{"compound": "Cs2PaCl6", "space_group": "Fm-3m", "method": "r²SCAN+rVV10", "atomic volume [Å3/atom]": 32.6}
{"compound": "PtLi₂Se₂", "space_group": "Immm", "method": "r²SCAN+rVV10", "total magnetic moment per atom [μB per atom]": 0.00}
{"compound": "KNa7Be4I16", "space_group": "Pm", "method": "r²SCAN+rVV10", "calculated band gap [eV]": 3.92}
{"compound": "MnP-type nickel germanide", "method": "DFT (PBEsol)", "constant-volume pressure rise per kelvin at 300 K from DFT-PBEsol [MPa/K]": 5.31}
{"compound": "ZrNCl (zirconium nitride chloride)", "space_group": "R3̄m", "experimental value": "electronic permittivity = 5 (in the basal plane, optical reflectivity)", "method": "an independent-particle absorption spectrum (r²SCAN+D4, shifted to HSE06's gap)", "ion-clamped dielectric constant within the independent-particle approximation (IPA)": 5.25, "polarization anisotropy of the absorption onset [eV]": 0.29, "calculated energy of the absorption threshold above the fundamental gap [eV]": 1.08}
{"compound": "YPO4", "space_group": "Cmcm", "experimental value": "YPO4 (I41/amd): optical gap = 8.55 eV (powder, 7 K, exciton peak in VUV luminescence excitation spectrum)", "method": "DFT (r2SCAN)", "calculated band gap [eV]": 5.23}
{"compound": "NiCu₃S₈", "space_group": "R3̄", "method": "DFT (r2SCAN)", "solar absorptance of a flat surface [%]": 62, "−Re(ε)/Im(ε) at a wavelength of 633 nm": 0.00, "R at 633 nm [%]": 17, "daylight transmittance at a film thickness of 10 nm [%]": 74, "polarised reflectance contrast ΔR at 633 nm [points]": 5, "ratio of the two largest principal plasma energies (smaller/larger)": 1}
{"compound": "Pb₂MgH", "space_group": "P4/nmm", "method": "DFT (r2SCAN)", "atomic volume [Å3/atom]": 21.3}
{"compound": "SnRhLi₂", "space_group": "F4̄3m", "method": "DFT (PBEsol)", "formation enthalpy [eV/atom]": -0.49}
{"compound": "CdSr₂O₂Cl₂", "space_group": "C2/m", "method": "DFT (r2SCAN)", "ρ [g/cc]": 4.27, "decomposition energy (negative if stable) [meV atom⁻¹]": 25, "crystal binding energy relative to isolated atoms [eV/atom]": 4.29}
{"compound": "skutterudite iridium triarsenide", "experimental value": "volume = 18.97 Å³/atom (diffraction)", "method": "DFT (r2SCAN)", "atomic volume [Å3/atom]": 19.3}
{"compound": "KMgH₃ (potassium magnesium hydride)", "space_group": "Pm3̄m", "experimental value": "volume = 13.04 Å³/atom (diffraction)", "method": "HSE06+D3", "atomic volume [Å3/atom]": 12.0}
{"compound": "SrBrCl", "space_group": "Pnma", "method": "r²SCAN+rVV10", "formation enthalpy [eV/atom]": -2.71}
{"compound": "Mg₄SrSi", "space_group": "Cmcm", "method": "DFT (r2SCAN)", "300 K resistivity of 8-nm-wide square nanowires calculated with the r²SCAN functional [micro-ohm cm]": 18.5}
{"compound": "Hg₂SrNa", "space_group": "Amm2", "method": "DFT (r2SCAN)", "ρ [g/cc]": 6.89, "decomposition energy (negative if stable) [meV atom⁻¹]": 46, "crystal binding energy relative to isolated atoms [eV/atom]": 1.33, "density of states at the Fermi level [per eV per atom]": 0.69}
{"compound": "ZrUK₂O₆", "space_group": "Fm3̄m", "method": "PBEsol, of the electrons alone, at long wavelengths", "real part of the refractive index": 2.243, "optical birefringence": 0.000}